formula  symmetry  method  V/N [Å³/atom]  measured
L21 NbRu2Al  -  PBE  14.8  volume 14.43 Å³/atom (diffraction)
Zr2GeSiO8  Imm2  r2SCAN  10.7  -